Calculated properties

Compound	Symmetry	System	Functional	Remark	Result	expt.
Ca3ReN3	P63/m	-	r2SCAN	the magnetic order is undecided	maximum atomic magnetic moment μ_max 0.39 Bohr magnetons; magnetisation μ0M 0.19 T; spin polarization ratio at the Fermi energy (absolute value) 94 %	-
GeSi4H2Br	C2/m	-	r²SCAN+rVV10	-	shear modulus of elasticity 18 GPa; Young modulus 43 GPa	-
ordered Ge0.125Si0.875C	P63mc	(10-12) face	r2SCAN	may be polar	E_surf 3.3 J/m^2	-
Sc5Hf2Ta3Os10	R-3m	-	r2SCAN	-	E_f -0.6 eV per atom	-
Ta4O5	Cmmm	-	r2SCAN	-	crystal density 12.14 g/cm3; E_compound − E_competing phases 46 meV/atom; cohesion energy 7.50 eV per atom; Fermi-level density of states 0.23 per eV per atom	-
NiAs-type MgS	-	-	r2SCAN	-	E_f -1.6 eV per atom	MgS (rock-salt, Fm-3m): formation enthalpy = -351 kJ/mol (298 K)
OsZnSi	Fdd2	-	r2SCAN	-	magnetic moment per atom 0.0 μB/atom	-
Hf4NbC4N	Cm	-	r2SCAN	-	crystal density 11.96 g/cm3; E_compound − E_competing phases 10 meV/atom; cohesion energy 7.91 eV per atom; Fermi-level density of states 0.22 per eV per atom	-
Nd5NiBi2	Pbam	(201) face	r2SCAN	-	vacuum work function 3.0 eV	-
Pt6SnBi	I4mm	-	r2SCAN	-	crystal density 17.36 g/cm3; E_compound − E_competing phases 64 meV/atom; cohesion energy 5.15 eV per atom; Fermi-level density of states 0.62 per eV per atom	-
K8Mg8RhBi7	P4mm	-	r²SCAN+rVV10	-	crystal density 4.47 g/cm3; cohesion energy 2.40 eV per atom	-
Y7Sc4AsN12	P3m1	-	r²SCANh	-	calculated bandgap energy 1.2 eV	-
Mn2Fe3Si5	P4/mnc	elements: metals	r2SCAN	-	formation energy of the most stable exchange antisite pair 0.44 eV	-
Ge23WN32	R-3m	(10-11) face	r2SCAN	-	E_surf 1.5 J/m^2	-
GaGeO3	P-31m	-	r2SCAN	-	magnetic moment per atom 0.0 μB/atom	-
CsSrBr3	Pnma	-	an estimate of Ce³⁺'s light (PBEsol ΔSCF and a learned potential's force constants, scaled to measurement)	-	estimated photon energy of 5d → 4f emission from trivalent cerium 3.54 eV	-